Simulation summary

According to DFT (LDA), monoclinic O3 Sn1 Ti1 [P21/m] has a calculated electronic band gap of 1.94 eV. In experiments on O3 Sn1 Ti1 (R-3), the band gap is 1.82 eV (powder, diffuse reflectance).
At the PBEsol0 level, orthorhombic Cd1 Pb3 S1 Te3 [Amm2] shows a calculated electronic band gap of 1.67 eV.
According to optB88-vdW, trigonal copper gallium diselenide [P3m1] has a ΔH_f of -0.40 eV atom⁻¹. As measured, CuGaSe2 (I-42d) has a formation enthalpy of -316.6 kJ/mol, or -0.8203 eV/atom.
At the DFT (LDA) level, Sr5CaSn2O2 [I4/mmm] shows a calculated electronic band gap of 0.00 eV.